Calculated properties

Q: What does DFT-PBEsol give for RbLi2YCl6 (R-3, no. 148) (pressurized to 2 GPa)?
A: The softest optical mode frequency at q = 0 (negative if unstable) is 53.86 cm-1, the ⟨ε_∞⟩ is 2.742, the direction-averaged n(0) is 1.656 and the birefringence (n_e − n_o) is -0.098.

Q: What does DFT-r2SCAN give for Rb2PdHg2Cl8 (C2/m)?
A: The minimum first-shell distance around Rb is 3.373 Å and the distance from rubidium to the furthest atom in its first coordination sphere is 3.668 Å.

Task: estimate the r²SCAN+rVV10 result for ZrW2S5Se (Cm, no. 8) (pressurized to 4.5 GPa).
Answer: distance from zirconium to the furthest atom in its first coordination sphere 2.636 Å and volume strain ε_V -8.272 %

Task: estimate the OFR2 result for VIr2Zn (P4/mmm, no. 123) (+2% biaxial strain parallel to (001)).
Answer: electronic density of states near the Fermi level (within about 0.2 eV) 0.781 states/eV per atom, mean magnitude of the group velocity on the Fermi surface 4.531 10⁵ m/s and mean biaxial stress (tension positive) 5.712 GPa

Task: estimate the DD-RSH-CAM result for 3R-InSe (sheared by +3.38% between the [1-100] and [11-20] axes).
Answer: calculated direct band gap 1.486 eV
Experiment gives unstrained InSe (rhombohedral, R3m) a smallest direct gap of 1.35 eV.

Task: estimate the DFT-r2SCAN result for SrLa2SnO6 (R3, no. 146).
Answer: mean atomic volume 16 Å³/atom

Q: What does DFT-HSE06 give for YMgLa2 (Fm-3m, no. 225)?
A: The C44 is 35.05 GPa and the Poisson's ratio (Hill) is 0.309.

Task: estimate the DFT-PBEsol result for SrTaNO2 (P4mm, no. 99).
Answer: E_f -2.5 eV atom⁻¹

Q: What does rVV10 give for ScInTe3 (Cmc21) (remark: without LO-TO splitting)?
A: The highest optical phonon frequency at Γ is 217 cm-1.

Task: estimate the DFT-PBEsol result for ScCdGa (P-6m2) (remark: without LO-TO splitting).
Answer: highest optical phonon frequency at Γ 206 cm-1

Task: estimate the HLE17 result for Ba3CoN2O (P4/mmm).
Answer: magnetic moment 0.4 μB per atom

Task: estimate the AM05 result for MoIr5 (Cmmm, no. 65).
Answer: electronic density of states near the Fermi level (within about 0.2 eV) 0.733 states/eV per atom

Task: estimate the DFT-HSE06 result for MgCd3Hg2S6 (P3m1, no. 156) (+1.6% strain along [11-20], no Poisson relaxation).
Answer: calculated direct band gap 1.306 eV, total energy per atom referenced to zero strain 1.704 meV per atom and uniaxial stress (+ tensile, − compressive) 1.346 GPa

Task: estimate the DFT (LDA) result for LiCo2Ge (Fm-3m, no. 225).
Answer: mean atomic volume 10 Å³/atom
Experiment gives it a volume of 11.41 Å³/atom (diffraction).

Task: estimate the DFT-PBEsol result for YRhInAl4 (P4/mmm, no. 123).
Answer: electronic density of states near the Fermi level (within about 0.2 eV) 0.257 states/eV per atom, Hill-averaged shear modulus G_H 60.82 GPa, aggregate Young's modulus Y (VRH) 151.2 GPa, C11 193.9 GPa, C12 49.83 GPa and C13 51.59 GPa

Q: What does HISS give for TiVCSi (P-3m1)?
A: The electronic density of states near the Fermi level (within about 0.2 eV) is 0.309 states/eV per atom.

Task: estimate the DFT-PBEsol result for AuPd2In (P4/mmm, no. 123).
Answer: C13 144.9 GPa, C33 221.9 GPa, C44 86.60 GPa, Poisson's ratio (Hill) 0.333, polycrystalline longitudinal sound velocity 4.335 km/s and isotropic aggregate V_S 2.167 km/s

Q: What does MVS give for PtBiTe (Pmn21, no. 31) (+0.8% [001] uniaxial strain)?
A: The electronic density of states near the Fermi level (within about 0.2 eV) is 0.527 states/eV per atom.

Task: estimate the DFT-HSE06 result for In2AlNP2 (I-4m2, no. 119).
Answer: softest optical mode frequency at q = 0 (negative if unstable) 97.43 cm-1

Task: estimate the DFT-HSE06 result for ordered Sn0.25Ge0.75Se (P3m1, no. 156) (remark: doubtful: it includes the strain energy of another functional's geometry).
Answer: E_f -0.2 eV atom⁻¹

Q: What does r²SCAN+SOC give for BaMgPd2Zn2 (P-3m1, no. 164) (+0.5% biaxial strain parallel to (11-20))?
A: The mean atomic volume is 22 Å³/atom.

Task: estimate the r²SCAN-L result for VNbSiGe (Pmm2, no. 25).
Answer: E_f -0.2 eV atom⁻¹

Q: What does DFT-r2SCAN give for Ba2ZrNbO6 (Fm-3m)?
A: The resistivity ρ at 300 K is 17 uOhm cm.

Q: What does PBEsol0 give for CaAg2SiTe4 (I-42m, no. 121)?
A: The calculated direct band gap is 2.572 eV.

Q: What does optB88-vdW give for ScInS3 (P21/m, no. 11)?
A: The E_f is -1.4 eV atom⁻¹.

Q: What does DFT-r2SCAN give for Fe7Pd (R-3m, no. 166)?
A: The softest optical mode frequency at q = 0 (negative if unstable) is 133.3 cm-1.

Q: What does HSE12s give for Ta8AlGaGe2 (P422, no. 89)?
A: The mean atomic volume is 17 Å³/atom.

Q: What does PET-OMAD-S+D3(BJ) (machine-learned potential) give for Na2HgO2 (I4/mmm, no. 139) (-0.5% [100] uniaxial strain)?
A: The total energy per atom referenced to zero strain is 0.090 meV per atom and the uniaxial stress (+ tensile, − compressive) is -0.376 GPa.

Q: What does PET-MAD-S 1.6 (machine-learned potential) give for CdHgZnSe3 (P3m1)?
A: The mean atomic volume is 27 Å³/atom.

Task: estimate the DFT-PBEsol result for Al2ScGaN4 (R3m).
Answer: conduction-band effective mass 0.52 mₑ

Task: estimate the PET-OMat-S (machine-learned potential) result for Lu2ZnC (P63/mmc, no. 194) (remark: without LO-TO splitting).
Answer: highest optical phonon frequency at Γ 418 cm-1

Task: estimate the DFT-r2SCAN result for Ruddlesden-Popper Ba2SnO4 (+2% strain along [110], no Poisson relaxation).
Answer: static dielectric constant 19